According to HSE06, Ca2Cu2PAs (P-6m2, no. 187) (-1.6% uniaxial strain along [1-100]) (remark: doubtful) has a theoretical smallest direct gap of 1.277 eV.
At the DD-r2SCANH level, chalcopyrite-type zinc silicon diphosphide (-1% biaxial strain in the (100) plane) shows a theoretical smallest direct gap of 1.916 eV. Experimentally, unstrained ZnSiP2 (chalcopyrite, I-42d) has a smallest direct gap of 2.96 eV (298 K, at Gamma).
At the AM05 level, AlNbO4 (I41md) (+2.25% shear strain between [001] and [100]) shows a theoretical smallest direct gap of 1.927 eV.
At the HSE06 level, InAlP2 (P-4m2, no. 115) (+1.5% biaxial strain in the (110) plane, other dimensions held) shows a theoretical smallest direct gap of 2.323 eV. Measurements on Al0.5In0.5P (alloy, F-43m) find a smallest direct gap of 2.69 eV (film, 5 K).
At the r2SCAN level, Sr2OI2 (Ibam, no. 72) (+1% biaxial strain in the (100) plane) shows a theoretical smallest direct gap of 3.998 eV.
According to PBEsol, K2AlGaTe4 (I-42m, no. 121) has a theoretical smallest direct gap of 1.151 eV.
At the HSE06 level, ZnCd4Se5 (R3m) shows a theoretical smallest direct gap of 1.563 eV.
According to HSE06, half-Heusler TiNiGe (F-43m) has a theoretical smallest direct gap of 1.833 eV.